Calculated properties

Crystal; Symmetry; Case; Method; Result; measured
tetragonal lead(II) titanate; P4mm; +0.75% uniaxial strain along [110]; DFT-PBE; "lattice constant a 3.852 angstrom; c 4.727 angstrom; ρ_calc 7.174 g/cm3; mean nearest-neighbor separation 1.992 angstrom; d_min(O–first shell) 1.742 angstrom; longest O bond length in the first coordination shell 1.994 angstrom"; "unstrained PbTiO3 (macedonite, tetragonal, P4mm): density = 7.82 g/cm³ (natural mineral); unstrained PbTiO3 (tetragonal perovskite type, P4mm): a = 3.896, c = 4.136 Å"
intermetallic Al2Cu; P-3m1; -; DFT-PBEsol; "lattice constant a 2.842 angstrom; c 6.162 angstrom; ρ_calc 4.527 g/cm3; mean nearest-neighbor separation 2.545 angstrom"; Al2Cu (I4/mcm): density = 4.35 g/cm³
cadmium aluminum tin oxide (CdAl2SnO6); P-6m2; at 9 GPa; DFT (r2SCAN); "lattice constant a 3.321 angstrom; c 12.05 angstrom; ρ_calc 5.499 g/cm3; mean nearest-neighbor separation 1.963 angstrom; average distance from the Al site to its 6 nearest neighbors 2.100 angstrom"; -
stannic fluoride; I4/mmm; -1.6% biaxial strain in the (001) plane; r²SCAN+D3(BJ); "lattice constant a 4.007 angstrom; c 7.708 angstrom; ρ_calc 5.224 g/cm3; mean nearest-neighbor separation 1.943 angstrom; longest F bond length in the first coordination shell 2.004 angstrom; strain component in the direction normal to (001) 0.087 %"; unstrained SnF4 (tetragonal, I4/mmm): a = 4.05, c = 7.93 Å, density = 4.78 g/cm³ (298 K)
As2Ga3N; P3m1; -; DFT-PBE; "lattice constant a 3.808 angstrom; c 9.381 angstrom; ρ_calc 5.259 g/cm3; mean nearest-neighbor separation 2.232 angstrom; d_min(N–first shell) 1.961 angstrom; longest N bond length in the first coordination shell 1.961 angstrom"; -
ordered Zr0.5Ti0.5N; P4/mmm; -1% uniaxial strain along [001]; DFT-PBEsol; "lattice constant a 3.120 angstrom; c 4.351 angstrom; ρ_calc 6.550 g/cm3; mean nearest-neighbor separation 2.176 angstrom; d_min(Ti–first shell) 2.176 angstrom; longest Ti bond length in the first coordination shell 2.206 angstrom"; -
scandium indium aluminum nitride (Sc2InAlN4); R-3m; +2.4% biaxial strain in the (0001) plane; DFT-PBEsol; "lattice constant a 3.220 angstrom; c 30.01 angstrom; ρ_calc 5.319 g/cm3; mean nearest-neighbor separation 2.219 angstrom; d_min(N–first shell) 2.169 angstrom; longest N bond length in the first coordination shell 2.310 angstrom"; -
rock-salt gadolinium(III) nitride; -; at 8 GPa; DFT-PBEsol; "lattice constant a 4.850 angstrom; ρ_calc 9.969 g/cm3; mean nearest-neighbor separation 2.425 angstrom; d_min(Gd–first shell) 2.425 angstrom; longest Gd bond length in the first coordination shell 2.425 angstrom; (V − V0)/V0 -4.453 %"; "GdN (NaCl type, Fm-3m) at ambient pressure: density = 9.1 g/cm³; GdN (rocksalt, Fm-3m) at ambient pressure: a = 4.998 Å"
intermetallic MnFeNi2; Pmmm; -; DFT-PBE; "lattice constant a 2.628 angstrom; length of lattice vector b 3.425 angstrom; c 5.267 angstrom; ρ_calc 7.994 g/cm3; mean nearest-neighbor separation 2.522 angstrom; d_min(Ni–first shell) 2.515 angstrom"; -
CFe2SiY; Cmcm; -; DFT-PBE; "lattice constant a 3.748 angstrom; length of lattice vector b 10.40 angstrom; c 6.764 angstrom"; -
CIn2O; R-3m; -1.6% uniaxial strain along [0001]; DFT-PBE; "lattice constant a 3.440 angstrom; c 16.26 angstrom; ρ_calc 7.701 g/cm3; mean nearest-neighbor separation 2.376 angstrom; d_min(O–first shell) 2.466 angstrom; longest O bond length in the first coordination shell 2.466 angstrom"; -
AgSeTeZr; R3m; at 6 GPa; DFT-PBEsol; "lattice constant a 3.660 angstrom; c 21.96 angstrom; ρ_calc 7.933 g/cm3; mean nearest-neighbor separation 2.745 angstrom; d_min(Te–first shell) 2.863 angstrom; longest Te bond length in the first coordination shell 2.892 angstrom"; -